TiNi5 (Cmmm), (010) surface, slab thickness = 15.8 Å / EAM (force field) / specific surface energy: 1.8 J m⁻²
AuInSb (P3m1) / r²SCAN / ΔH_f: -0.1 eV atom⁻¹
HfMo2N3 (P6322), neutral Mo vacancy (site 2 of 2), 36-atom supercell, referenced to the pure elements / PBEsol / energy of formation: 1.0 eV
ordered In0.5Al0.5P0.5Sb0.5 (Cc), (010) surface, slab thickness = 17.0 Å / PBEsol / ionization energy: 5.0 eV
RbAg2FeV2O8 (P-3) / DD-RSH-CAM (remark: not the ground state) / computed widest DOS gap near the Fermi level E_F: 4.829 eV / computed gap between the highest occupied and lowest unoccupied levels: 4.829 eV / maximum atom-resolved spin moment: 4.414 μB; vs lab value: ordered moment 3.3 μB (for Fe, 1.5 K, neutron powder diffraction)
U2Ir2In (P4/mbm), (100) surface, 3.8 Å film / PBEsol / DOS within ~0.2 eV of E_F: 2.536 states/eV per atom / spin polarisation in the vicinity of the Fermi level: 61.96 %
Sn2GeSe3 (P3m1), (11-20) surface, slab thickness = 4.1 Å / HSE06 / average nearest-neighbor distance: 2.666 Å / separation of the film's two opposite outermost atomic planes: 2.225 Å / minimum atomic pair distance r_min: 2.579 Å
Fe2CoGe (F-43m), Rh substituting for Co, 1 in 8 / TM / DOS within ~0.4 eV of E_F: 0.521 states/eV per atom / spin polarisation in the vicinity of the Fermi level: 16.60 % / total spin magnetic moment of the cell: 40.43 μB / maximum atom-resolved spin moment: 2.674 μB